formula & symmetry & system & method & remark & result & experiment \\
\hline
Sn₅C & P-6m2 & - & r2SCAN+SOC & - & density of states within about 0.4 eV of the Fermi level 0.303 states/eV per atom & - \\
L12 Mn₃Ge & - & biaxially strained by +2% in the (001) plane, cell otherwise fixed & PBEsol+SOC & - & density of states within about 0.2 eV of the Fermi level 1.248 states/eV per atom; largest spin moment on one atom 2.451 μB; largest orbital moment on one atom, in size 0.015 μB & unstrained Mn3Ge (Pm-3m): ordered moment 0.87 μB (powder, for Mn, saturation magnetisation per Mn) \\
Nb2CSi & Imm2 & - & HSE03 & - & calculated band gap 0.00 eV & - \\
CaCo₂O₆ & P-31m & [11-20] axis strained uniaxially by +1.5% & r2SCAN+rVV10 & doubtful: the cells may differ in a second way, such as a distortion that only some of them made, so their differences needn't come from the stated change & density of states within about 0.2 eV of the Fermi level 0.483 states/eV per atom & - \\
Sc₂InS & R-3m & - & PET-OMat-S (machine-learned potential) & - & elastic constant C44 46.68 GPa; Poisson's ratio (Hill average) 0.288; longitudinal speed of sound in a polycrystal 5.075 km/s; transverse speed of sound in a polycrystal 2.769 km/s; elastic Debye temperature 332.6 K & - \\
La₃YS₄ & Cmmm & - & PBEsol & - & lowest optical phonon at the zone centre (negative if imaginary) 88.45 cm⁻¹; electron-phonon coupling constant λ 0.403; electrons' mean free path at 300 K 7.253 nm & - \\
rammelsbergite (NiAs₂) & Pnnm & - & PBEsol & doubtful: two programs disagree under PBEsol & resistivity times mean free path, ρλ (mean over directions) 14.05 10⁻¹⁶ Ω m² & - \\
Mg₂Cd₃Se₃Te₂ & R3m & [0001] axis strained uniaxially by -3.6% & HSE06 & without LO-TO splitting & highest zone-center phonon frequency 320 cm⁻¹ & - \\
Hf₆NiGe₂ & P-62m & [0001] axis strained uniaxially by -0.5% & r2SCAN & - & lowest optical phonon at the zone centre (negative if imaginary) 97.53 cm⁻¹ & - \\
Cu2ThSb2 & P-3m1 & - & LDA & - & density of states within about 0.2 eV of the Fermi level 0.165 states/eV per atom; shear modulus (Hill average) 19.29 GPa; Young's modulus (Hill average) 54.14 GPa; elastic constant C11 181.2 GPa; elastic constant C12 70.04 GPa; elastic constant C13 51.88 GPa & - \\
Y₃ZrTi₂N₆ & C2/m & - & WC & doubtful: it includes the strain energy of another functional's geometry & energy of mixing from YTiN2 and YZrN2 in the R-3m structure 15.09 meV/atom & - \\
Ca₆TiO₈ & Fm-3m & - & TASK & - & calculated smallest direct gap 4.528 eV & - \\
MgCd₂ZnS₄ & Pm & - & SevenNet-0 (machine-learned potential) & without LO-TO splitting & highest zone-center phonon frequency 305 cm⁻¹ & - \\
TiIrCu₂ & P4/nmm & - & MACE-MPA-0 (machine-learned potential) & without LO-TO splitting & highest zone-center phonon frequency 266 cm⁻¹ & - \\
Cu₃GeS₄ & I-42m & in the Ag₃GeS₄ lattice & rev-vdW-DF2 & - & density of states within about 0.2 eV of the Fermi level 0.792 states/eV per atom & - \\
NaCaLaF6 & P3 & -3% biaxial strain in the (0001) plane, other dimensions held & r2SCAN & without LO-TO splitting & highest zone-center phonon frequency 433 cm⁻¹ & - \\
Hf₃W₃Ge₂Si & P-62m & - & r2SCAN & - & volume 16.8 Å³ per atom & - \\
InGaS₂ & R3m & - & PBE0 & - & calculated band gap 2.60 eV & - \\
TiSnPtSe6 & P312 & - & r2SCAN+rVV10 & - & volume 24.2 Å³ per atom & - \\
Y2ZrP3 & I4/mmm & -0.5% biaxial strain in the (001) plane & HSE06 & - & lowest optical phonon at the zone centre (negative if imaginary) 106.5 cm⁻¹ & - \\
In₃GaSbAs₃ & Amm2 & biaxially strained by +3.6% in the (100) plane, cell otherwise fixed & PBEsol & - & energy relative to the unstrained cell 26.99 meV/atom; mean in-plane stress, positive in tension 3.938 GPa & - \\
ZrAl₃ & Pm-3m & at 12 GPa & GW (G₀W₀@PBEsol) & - & density of states within about 0.2 eV of the Fermi level 0.435 states/eV per atom; mean Fermi velocity 7.303 10⁵ m/s & - \\
Nb₂Zn & I4/mmm & - & PET-OMat-S (machine-learned potential) & - & formation energy 0.04 eV per atom & - \\
Al₄N₃P & Cm & - & SCAN & - & hole mass (harmonic mean over directions) 0.402 m_e & - \\